We ran r²SCAN on ZnIn2S2TeSe in P1 and found that its hole mass (harmonic mean over directions) is 0.339 m_e, its highest zone-centre vibration of the computed cell is 307.2 cm⁻¹ and its energy of mixing from ZnIn2S2Se2 and ZnIn2S2Te2 in the P1 structure is 3.279 meV/atom.
When Pb2SnNbO6 in R3m, no. 160 is calculated with SOGGA, the volume is 13.9 Å³ per atom.
We ran GGA-PBEsol on MgSc2GeO6 in R3 and found that its shear modulus (Hill average) is 84.26 GPa, its Young's modulus (Hill average) is 216.3 GPa, its elastic constant C11 is 314.5 GPa, its elastic constant C12 is 147.4 GPa and its elastic constant C13 is 93.91 GPa.
We ran HISS on Mg2Li in C2/c, no. 15 and found that its calculated band gap is 0.00 eV.
We ran GW (G0W0@PBE) on KTaO3 in Pm-3m (+2.4% uniaxial strain along [001], other dimensions held) and found that its calculated band gap is 3.29 eV. Experiment gives KTaO3 (Pm-3m) a band gap of 3.5 eV (n-type).
We ran GGA-PBEsol on AgRhPbS4 in Imma, no. 74 and found that its formation energy is -0.33 eV per atom.
When Zr3WO8 in P1, no. 1 is calculated with r²SCAN (remark: doubtful: the cell and its end members may not have kept one structure), the energy of mixing from ZrO2 and WO2 in the P21/c structure is 76.05 meV/atom.
We ran GGA-PBEsol on MgCu2GeSeTe3 in Cm (remark: doubtful: the gap is so narrow that the bands may be crossed or inverted) and found that its calculated smallest direct gap is 0.123 eV.
When BaLa2Cu in P4mm, no. 99 is calculated with PET-MAD-S 1.6 (machine-learned potential) (remark: without LO-TO splitting), the highest zone-center phonon is 113 cm⁻¹.
We ran PET-OMat-S (machine-learned potential) on In3AlAs2Sb2 in P3m1 and found that its elastic constant C44 is 17.89 GPa, its Poisson's ratio (Hill average) is 0.302, its Vickers hardness (empirical estimate) is 2.951 GPa, its longitudinal speed of sound in a polycrystal is 3.690 km/s, its transverse speed of sound in a polycrystal is 1.965 km/s and its elastic Debye temperature is 207.3 K.
We ran r²SCAN on Ta2CrIr in P4/mmm, no. 123 (8 GPa) and found that its change in volume is -2.897 %.
We ran PET-MAD-S 1.6 (machine-learned potential) on ordered CsAsTe0.5S0.5Se2 in P1, no. 1 (remark: without LO-TO splitting) and found that its highest zone-center phonon is 282 cm⁻¹.
We ran rVV10 on H6O2ICl in R3m (-1% biaxial strain in the (0001) plane) and found that its lowest optical phonon at the zone centre (negative if imaginary) is 70.47 cm⁻¹.
We ran r²SCAN on Sr3Ga3Ge2SbO14 in P321, no. 150 (-1.5% (0001) biaxial strain) and found that its volume is 13.3 Å³ per atom.
We ran PET-OMat-S (machine-learned potential) on Cu3N in Pm-3m (+2.25% biaxial strain in the (001) plane) and found that its energy relative to the unstrained cell is 11.24 meV/atom and its mean in-plane stress, positive in tension is 5.443 GPa.
When BaHfAs2O8 in C2/m, no. 12 is calculated with DD-r2SCANH, the calculated band gap is 7.77 eV.
We ran r²SCAN on ordered CdSiP0.5SbAs0.5 in C2, no. 5 and found that its hole mass (harmonic mean over directions) is 0.142 m_e, its highest zone-centre vibration of the computed cell is 425.7 cm⁻¹ and its energy of mixing from Cd2Si2PAs3 and Cd2Si2PSb3 in the C2 structure is 24.09 meV/atom.
When YTlSe2 in P63/mmc, no. 194 (+2% (0001) biaxial strain) is calculated with r²SCAN, the strain normal to the (0001) plane is -1.417 %.
We ran GGA-PBEsol on Nb4CN3 in Cmm2, no. 35 and found that its bulk modulus is 324 GPa.
We ran r²SCAN on Rb2CrBr4 in I4/mmm, no. 139 (constrained to the Rb2CrCl4 lattice) and found that its calculated band gap is 0.00 eV.
When Ag2ZnBr4 in I-4 is calculated with HSE06, the volume is 31.2 Å³ per atom.
We ran r²SCAN on lanthanum copper oxysulfide (LaCuOS) in Cmme, no. 67 and found that its volume is 18.2 Å³ per atom. Measurements on LaCuOS (P4/nmm) find a volume of 17.00 Å³/atom (diffraction).
When YOBr in R-3m is calculated with r2SCAN+D3(BJ), the lattice constant a is 3.819 Å, the lattice constant c is 29.71 Å, the density is 4.908 g/cm³, the mean distance to the nearest neighbour is 2.485 Å and the mean distance from Br to its 3 nearest neighbours is 2.923 Å.
When TaVGa in Imma (-1% biaxial strain in the (100) plane) is calculated with r²SCAN, the volume is 14.9 Å³ per atom.
When Mg2ZnS3 in Cc, no. 9 is calculated with PET-OMat-S (machine-learned potential), the lowest optical phonon at the zone centre (negative if imaginary) is 74.56 cm⁻¹.
We ran HSE06 on ordered BaS0.5Te0.5 in P4/mmm, no. 123 and found that its calculated smallest direct gap is 2.530 eV and its energy relative to the R-3m structure is 58.42 meV/atom.
When V4MoAl in P4/mmm, no. 123 (4 GPa) is calculated with HSE06, the volume is 13.5 Å³ per atom.
When MgZn3Te4 in R3m is calculated with HSE06 (remark: without LO-TO splitting), the highest zone-center phonon is 281 cm⁻¹.
We ran r2SCAN+SOC on TiTaNbAl9 in Fmm2, no. 42 and found that its density of states within about 0.4 eV of the Fermi level is 0.258 states/eV per atom.
We ran r²SCAN on TiGaB in P-6m2, no. 187 (+1% (0001) biaxial strain) and found that its lowest optical phonon at the zone centre (negative if imaginary) is 109.0 cm⁻¹.
We ran GGA-PBEsol on ScPtNi2 in P4/mmm, no. 123 (10 GPa) and found that its magnetic moment is 0.07 μB per atom.
When CuAuSn in I4/mmm, no. 139 (+3% [110] uniaxial strain) is calculated with GGA-PBEsol, the lowest optical phonon at the zone centre (negative if imaginary) is 23.22 cm⁻¹.